Simulation summary

rVV10 predicts that alpha-GeS has a ΔE relative to the B1 phase of -45.90 meV per atom. vdW-DF-cx predicts that Hf$_2$ZrSiO$_8$ [I$\bar{4}$m2, #119] has a hole effective mass (harmonic mean over directions) of 2.906 m_e. PBE gives SrBaTi$_2$O$_6$ [P4/mmm, #123] (remark: without LO-TO splitting) an ω$_{max}$(Γ) of 715 1/cm. LDA gives AlInO3 [R3c] a unit-cell parameter a of 5.100 angstrom, a lattice parameter c of 13.19 angstrom, a crystallographic density D$_x$ of 6.365 g/cm^3 and a mean NN distance of 1.916 angstrom. PET-OMat-S (machine-learned potential) gives rutile MoO$_2$ [P4$_2$/mnm, #136] (at 5 GPa, started as P-421m) a relative enthalpy ΔH (vs. rutile phase) of 0.000 meV per atom. PET-MAD-S 1.6 (machine-learned potential) predicts that TiMoN [I41md] (+1.2% uniaxial strain along [100]) has a strain energy per atom of 1.734 meV per atom and a uniaxial normal stress (compression negative) of 3.917 GPa. GLLB-SC predicts that ordered Ge$_{0.5}$Si$_{0.5}$O$_2$ [Cmmm, #65] (+3% uniaxial strain along [100], other dimensions held) has a hole effective mass (harmonic mean over directions) of 1.538 m_e. PBEsol gives PtNiCu$_6$ [P4/mmm, #123] (+4.5% biaxial strain in the (001) plane, other dimensions held) a density of states within about 0.2 eV of the Fermi energy of 0.503 states/eV per atom, a strain energy per atom of 50.70 meV per atom and a half-trace of the in-plane stress tensor (compression negative) of 13.82 GPa. r²SCAN predicts that CsAuAgCl$_3$ [Ama2, #40] has an electron effective mass m* of 0.95 m_e. PBE gives CoFe [C2/m, #12] (remark: doubtful: it includes the strain energy of another functional's geometry) an E$_f$ of 0.17 eV atom⁻¹. PBE predicts that Cd$_2$Zn$_2$S$_3$Se [P3m1, #156] (on the lattice of Mg2Zn2S3Se) has a computed band gap of 0.82 eV. PW91 gives GeYSbS$_4$ [I$\bar{4}$m2, #119] (at 3 GPa) a computed band gap of 0.00 eV. PET-OMAD-S (machine-learned potential) gives WGeSi [Cmcm, #63] a cell volume per atom of 14.1 Å³ per atom. PBE predicts that ZrTiO4 [P21/m] has a cell volume per atom of 12.0 Å³ per atom. PBE predicts that a two-dimensional (2D) nanosheet of CuSnO$_2$ (+0.75% biaxial strain in its plane) (remark: doubtful) has a density of states within about 0.2 eV of the Fermi energy of 0.262 states/eV per atom and a mean in-plane stress (σ$_{xx}$ + σ$_{yy}$)/2 (negative in compression) of 0.735 N/m. LDA predicts that ordered NaMg$_{0.5}$Cd$_{0.5}$ [P6$_3$/mmc, #194] (remark: doubtful) has a lowest zone-center optical phonon frequency (negative if imaginary) of 39.80 1/cm. r²SCAN predicts that a sheet of InSbSeTe2 (remark: doubtful) has an E$_{vac}$ − E$_{VBM}$ of 5.02 eV. Stillinger-Weber (force field) gives ordered Cd$_{0.5}$Hg$_{0.5}$S [P3m1, #156] (-2% uniaxial strain along [0001]) a lowest zone-center optical phonon frequency (negative if imaginary) of 74.85 1/cm. LDA (VWN) predicts that CrSb$_2$ [Pnnm, #58] (remark: not the ground state) has a density of states within about 0.2 eV of the Fermi energy of 0.589 states/eV per atom, an electron spin polarization in an energy window around E$_F$ of -95.97 % and a maximum atom-resolved spin moment of 1.949 Bohr magnetons. As measured, CrSb2 (Pnnm) has an ordered moment of 1.94 μB (marcasite/loellingite type, for Cr, 4 K, neutron diffraction). PET-MAD-S 1.6+D3(BJ) (machine-learned potential) gives Ag$_6$Cr$_2$O$_8$BrCl [P4mm, #99] a cell volume per atom of 15.9 Å³ per atom. PBEsol gives MnZn [Pm-3m] (remark: not the ground state) a cell volume per atom of 12.7 Å³ per atom. Experiment gives MnZn (Pm-3m) a volume of 14.47 Å³/atom (diffraction). PBEsol gives BiSe [Fm-3m] (at 2 GPa) a density of states within about 0.2 eV of the Fermi energy of 0.689 states/eV per atom and an average Fermi velocity of 10.27 10⁵ m/s. PBEsol gives TiAgGa2 [P4/mmm] a density of states within about 0.2 eV of the Fermi energy of 0.440 states/eV per atom, an average Fermi velocity of 4.864 10⁵ m/s, a ħω_p (directional average) of 4.550 eV, a ħω_p,ab of 4.132 eV, a Drude plasma energy ħω_p along the c axis of 5.287 eV and a ρ$_{0λ}$ averaged over transport directions of 13.78 10⁻¹⁶ Ω m². PET-OMat-S (machine-learned potential) gives In$_2$Y$_3$Al$_3$N$_8$ [Pm, #6] (remark: without LO-TO splitting) an ω$_{max}$(Γ) of 689 1/cm.